First-principles data

crystal & space group & system & method & remark & result & expt. \\
\hline
In2GaAlO6 & Cm & +2% biaxial strain in the (001) plane & MACE-MPA-0 (machine-learned potential) & - & strain energy per atom 5.945 meV per atom; direction-averaged in-plane stress σ$_{ip}$ (positive for tension) 3.914 GPa & - \\
zinc blende cadmium sulphide & F-43m & - & PET-OMat-S+D3(BJ) (machine-learned potential) & - & K$_{0}$ 58 GPa & CdS (greenockite, P63mc): bulk modulus = 62.7 GPa (single crystal, 298 K, adiabatic) \\
Nb4TaN5 & P-6m2 & -2% uniaxial strain along [0001] & DFT (PBEsol) & - & mean lateral strain ε$_{lat}$ 0.372 % & - \\
HfWO2 & P-6 & - & DFT-LDA & - & electronic DOS in a window of about ±0.4 eV centered on the Fermi energy 0.572 states/eV per atom & - \\
Fe$_{6}$PtPd & P4/mmm & [100]–[001] shear strain: +3.6% & DFT (PBEsol) & - & average nearest-neighbor distance ⟨d$_{NN}$⟩ 2.550 Å; d$_{min}$(Pt–first shell) 2.553 Å; longest Pt–neighbour distance in the first coordination sphere 2.646 Å & - \\
LaBi2 & Cmce & +1% biaxial strain in the (010) plane & DFT (PBEsol) & - & volume 32.3 Å³/atom & - \\
rock salt silver(I) fluoride & Fm-3m & - & DFT (PBE) & - & volume 15.8 Å³/atom & volume = 14.89 Å³/atom (diffraction) \\
BiSbS2I2 & Pmn21 & +1% uniaxial strain along [100] & SevenNet-0+D3(BJ) (machine-learned potential) & without LO-TO splitting & highest Γ-point phonon frequency 281 cm^-1 & - \\
GePbC$_{2}$ & P-6m2 & - & DFT-LDA & - & effective mass of electrons 0.16 m_0 & - \\
chalcopyrite AGSe & - & biaxial ε$_{∥}$ = +4.5%, (001) plane & DFT (PBE) & - & calculated band-gap energy 0.25 eV & unstrained AgGaSe2 (chalcopyrite, I-42d): band gap = 1.8 eV (298 K, direct) \\
Pb4SnS4Te & R3m & +4.5% uniaxial strain along [010] & DFT-LDA & - & strain energy per atom 10.15 meV per atom; uniaxial tensile stress (negative in compression) 2.810 GPa & - \\
hexagonal lanthanum oxysulfide & - & biaxial ε$_{∥}$ = +1.2%, (10-10) plane & HSE06@PBE & - & calculated band-gap energy 4.36 eV & - \\